Calculations on MnFe2CoNi2 in P2/m (uniaxially strained by -0.8% along [010]) with PBE yield a V/N of 11.7 Å³/atom. With LDA, we obtain for Ge2CO2 in I-4m2 (-0.5% (001) biaxial strain) a V/N of 11.4 Å³/atom. With r²SCAN, we obtain for Cu2AlGaO4 in P-3m1 a V/N of 10.4 Å³/atom. Calculations on K2AgVS4 in Fddd with revPBE yield a V/N of 29.3 Å³/atom. In experiments on it, the volume is 26.18 Å³/atom (diffraction). With optB88-vdW, we obtain for Hf2ZrTiSe8 in P-3m1 (+2.4% (0001) biaxial strain) a V/N of 26.0 Å³/atom. With PBEsol, we obtain for LaYO3 in P3m1 a V/N of 14.6 Å³/atom. With PBEsol, we obtain for Mg3As2 in Pn-3m (+1.6% (001) biaxial strain) a V/N of 23.9 Å³/atom. Experiment gives unstrained Mg3As2 (Pn-3m) a volume of 22.70 Å³/atom (diffraction). With PBEsol, we obtain for SnSiGe2O8 in P-1 a V/N of 9.9 Å³/atom.